α-dimagnesium tricarbide
functional: r²SCAN
average volume per atom: 12.5 Å^3/atom

Fe2AlMoO6 (R3)
functional: HSE06
average volume per atom: 10.0 Å^3/atom

Be7H20Mg3 (P2_1, No. 4)
functional: r²SCANh
average volume per atom: 8.4 Å^3/atom

Ca4O5Ti (C2/m, No. 12)
functional: r²SCAN+U
average volume per atom: 13.9 Å^3/atom

tellurium(II) oxide (P4_2/mnm, No. 136)
functional: r²SCAN+rVV10
average volume per atom: 24.6 Å^3/atom

ScW (Cmmm)
functional: r²SCAN
average volume per atom: 18.2 Å^3/atom

manganic fluoride (I4_1/a, No. 88)
functional: r²SCAN+U
average volume per atom: 17.5 Å^3/atom
observed: MnF3 (C2/c): volume = 12.55 Å³/atom (diffraction)

BiIn2Sb (P2/m, No. 10)
functional: r²SCAN+rVV10
average volume per atom: 34.7 Å^3/atom

MgMnNiO4 (Cmmm, No. 65)
functional: r²SCAN+U
average volume per atom: 10.2 Å^3/atom

AsI2RbSr2 (R-3m, No. 166)
functional: r²SCAN
average volume per atom: 39.9 Å^3/atom

SrScRhS4 (P21/m)
functional: r²SCAN
average volume per atom: 22.4 Å^3/atom

Nb2Te5Zn2 (P1, No. 1)
functional: r²SCAN+rVV10
average volume per atom: 26.6 Å^3/atom

Ca5Ge2S (Cmcm)
functional: r²SCAN
average volume per atom: 27.0 Å^3/atom

FeHf2Nb (Amm2, No. 38)
functional: r²SCAN
average volume per atom: 18.5 Å^3/atom

NiIn4C2 (P-3), no spin
functional: r²SCAN
average volume per atom: 19.2 Å^3/atom

barium triselenide (P-42_1m, No. 113)
functional: r²SCAN
average volume per atom: 29.0 Å^3/atom
observed: volume = 28.15 Å³/atom (diffraction)

AlLaO5Ti (C2/c, No. 15), spin polarization neglected
functional: r²SCAN
average volume per atom: 12.5 Å^3/atom

AgNi3Pd5 (I4mm, No. 107)
functional: PBEsol
average volume per atom: 13.5 Å^3/atom

FeO5ScTa (Cc, No. 9)
functional: r²SCAN+U
average volume per atom: 11.9 Å^3/atom

Mo5S12 (P622)
functional: rev-vdW-DF2
average volume per atom: 31.0 Å^3/atom

AgBi4GaSn2 (Cm, No. 8)
functional: r²SCAN+rVV10
average volume per atom: 30.9 Å^3/atom

BeMgO2 (Cmc2_1, No. 36)
functional: r²SCAN
average volume per atom: 8.4 Å^3/atom

Co2Zn3 (P4_132, No. 213)
functional: r²SCAN
average volume per atom: 12.4 Å^3/atom

KLaSi (P4/nmm, No. 129)
functional: r²SCAN
average volume per atom: 39.1 Å^3/atom